{"compound": "orthorhombic IrB2", "space_group": "#59", "method": "DFT-r2SCAN", "formation energy [eV/atom]": -0.12}
{"compound": "TiPdAu2", "space_group": "Pmmn", "method": "DFT-r2SCAN", "formation energy [eV/atom]": -0.48}
{"compound": "angelellite (Fe4O3(AsO4)2)", "method": "r2SCAN+U", "volume [Å³/atom]": 11.2, "experiment": "volume = 11.08 Å³/atom (diffraction)"}
{"compound": "CrSb2", "space_group": "C2/c", "method": "DFT-r2SCAN", "shear modulus [GPa]": 26, "Young's modulus [GPa]": 65}
{"compound": "trigonal MgSb4Te7", "space_group": "#164", "method": "DFT-r2SCAN", "bulk modulus [GPa]": 23}
{"compound": "tetragonal SrSmCoO4 (110) surface", "space_group": "#107", "method": "r2SCAN+U", "adsorption energy of H on an anion [eV]": -1.86}
{"compound": "rhombohedral BiAl(BO3)2", "space_group": "#148", "method": "DFT-r2SCAN", "net magnetic moment [μB/atom]": 0.00}
{"compound": "monoclinic LiNiFeO4", "space_group": "#15", "method": "r2SCAN+U", "net magnetic moment [μB/atom]": 0.00}
{"compound": "tetragonal KGaTe2", "space_group": "#140", "system": "neutral Ga vacancy, gallium-rich environment", "method": "r2SCAN+rVV10", "formation energy [eV]": 3.01}
{"compound": "cubic ZrTi7N8", "space_group": "#225", "system": "F at infinite dilution", "method": "DFT-PBEsol", "heat of solution of F on N's site [eV]": -3.31, "heat of solution of F on N's site at saturation [eV]": 1.06, "change of volume by one atom of F on N's site [Å³]": 4.9}
{"compound": "rhombohedral Ba3Mo2O9", "space_group": "#167", "system": "Ba-site K", "method": "the study of a defect (r2SCAN, against HSE06's band edges)", "defect's formation energy in mid-gap, under the growth that favours it [eV]": 0.70}
{"compound": "monoclinic BaSeO3", "space_group": "#11", "method": "DFT-r2SCAN", "density [g/cm³]": 5.01, "energy above competing phases [meV/atom]": -145, "cohesive energy [eV/atom]": 4.67}